C6H13N3O9S2 (P-1): theory against experiment

### Volume
| source | value | notes |
|---|---|---|
| experiment | 9.93 Å³/atom | 293 K, diffraction |
| r2SCAN+rVV10 | 9.4 Å³/atom | calculated |